formula & space group & system & experimental value & method & remark & volume [Å³ per atom] \\
\hline
MgRu$_{2}$Sc$_{3}$ & No. 123 & - & - & DFT-r2SCAN & - & 19 \\
MgO$_{4}$Ru & No. 30 & (001)-plane biaxial strain: +1.6% & - & DFT-r2SCAN & - & 11 \\
AsSSn$_{2}$ & No. 166 & - & - & DFT-HSE06 & - & 24 \\
CsF$_{6}$RbTe & No. 143 & (0001)-plane biaxial strain: -1% & - & vdW-DF3-opt1 & doubtful: it relaxed to a cell whose proportions differ from the given one's by over 8% & 18 \\
CoCu4In & F-43m & - & - & DFT-PBEsol & not the ground state & 13 \\
silver tetrathiophosphate & No. 31 & (001)-plane biaxial strain: +1% & unstrained Ag3PS4 (Pmn21): volume = 21.32 Å³/atom (diffraction) & DFT-HSE06 & - & 22 \\
Ca2Ga3Al & Cm & - & - & r2SCAN+D3(BJ) & - & 21 \\
Br$_{6}$LuRbZn & No. 149 & - & - & DFT-r2SCAN & - & 36 \\
LiNSr$_{2}$Te & No. 123 & - & - & PET-OMAD-S (machine-learned potential) & - & 23 \\
NOSb & No. 9 & - & - & DFT-r2SCAN & - & 20 \\
Ti8ZnPt3 & C2/m & - & - & DFT-r2SCAN & - & 16 \\
BiBr$_{6}$Fr & No. 148 & (11$\bar{2}$0)-plane biaxial strain: +2.25% & - & PBE0-1/3+SOC & - & 41 \\